Calculated properties

* W₂MoC₃ in P6̄m2, B at the C position (next to 6 W), substituted fraction x = 1/12: PBE energy of substitution 0.69 eV
* wurtzite GaP in P63mc, (11-20) surface, 7.8 Å film: PBE calculated minimum direct band gap 1.970 eV; vs experimental value: GaP (P63mc): band gap = 2.19 eV (nanostructure, film, 10 K, photoluminescence excitation)
* Pt₃NiSi₄ in Pm: PBE (remark: doubtful: it includes the strain energy of another functional's geometry) ΔH_f -0.59 eV/atom
* Y2Sc2InN5 in C2/m, (100) surface, 4.8 Å film: PBE E_vac − E_F 3.17 eV
* TaNb₃O₈ in Cmmm, (100)-oriented surface, d_slab = 6.9 Å: PBEsol DOS near E_F (about ±0.2 eV) 0.374 states/eV per atom
* In₂AlP₂Sb in Imm2, (010)-oriented surface, d_slab = 4.3 Å: r²SCAN E_vac − E_VBM 4.67 eV
* HfZrPtS₆, 2D sheet: LDA E_vac − E_VBM 6.36 eV
* W₃Mo₂Si₁₀ in Fmmm: r²SCAN calculated band gap 0.00 eV
* Sn₂GeS₂Se₄ in Cm, 2D sheet, 1 layer thick: PBE+D3(BJ) average nearest-neighbor distance 2.582 Å, distance between the outermost atomic planes 3.212 Å, a-axis lattice constant 3.699 Å, unit cell dimension b 19.20 Å
* In3AlGa2As3Sb3 in P31m: PBE DOS near E_F (about ±0.4 eV) 0.112 states/eV per atom
* low quartz (silica), (0001)-oriented surface, d_slab = 5.5 Å: PBEsol calculated minimum direct band gap 3.382 eV; vs experimental value: bulk SiO2 (P42/mnm): optical gap = 8.75 eV (single crystal, 290 K, optical absorption threshold)
* PdPt3As8 in R-3: PET-OMAD-S (machine-learned potential) bulk modulus B 136 GPa
* CsTlClI in P4mm, (110)-oriented surface, d_slab = 17.1 Å: LDA (remark: doubtful: it includes the strain energy of another functional's geometry) γ_surf 0.13 J/m^2
* pyrite-type palladium diselenide, (001)-oriented surface, d_slab = 12.4 Å: WC E_vac − E_F 4.95 eV; vs experimental value: PdSe2 (puckered pentagonal layered, Pbca): work function = 4.88 eV (film, 20 layers, Kelvin probe force microscopy)
* Cu₂NiSn in Ama2, (100)-oriented surface, d_slab = 8.6 Å: PBE γ_surf 0.98 J/m^2
* BaCd₂P₂ in P3̄m1: PBE calculated largest energy gap near the Fermi level 0.752 eV, calculated energy gap between occupied and unoccupied states 0.752 eV; vs experimental value: band gap = 1.46 eV (powder, photoluminescence)
* AgPS₃ in C2/m, (010)-oriented surface, d_slab = 13.5 Å: HSE06@PBE E_vac − E_VBM 6.18 eV
* AgLiCl₂ in R3̄m, (101̄0)-oriented surface, d_slab = 6.4 Å: HSE03 calculated band gap 2.44 eV
* TiWO4 in P-421m: PBE volume 11.1 Å^3/atom
* Ti₃Ta₃Ru₄Cu₂ in P3̄m1, Sc at the Ti position (14-fold site), x_Sc = 8.33%: PBE DOS near E_F (about ±0.4 eV) 0.609 states/eV per atom
* Ni₃Fe, film, in (111) orientation,, film thickness ~10 Å: revPBE DOS near E_F (about ±0.2 eV) 0.815 states/eV per atom, spin polarisation in the vicinity of the Fermi level -65.64 %, maximum spin magnetic moment on a single atom 3.076 μ_B
* BaBiO2Cl in Cmcm, (100) surface, 11.6 Å film: r2SCAN+D3(BJ) electron affinity χ 3.93 eV
* SnSi₂CGe₂ in Imm2: PBEsol ΔH_f 0.36 eV/atom
* monoclinic zinc tungstate, (010)-oriented surface, d_slab = 17.5 Å: PBE average nearest-neighbor distance 1.882 Å, z_max − z_min of the slab's atomic positions 16.06 Å, shortest interatomic distance 1.801 Å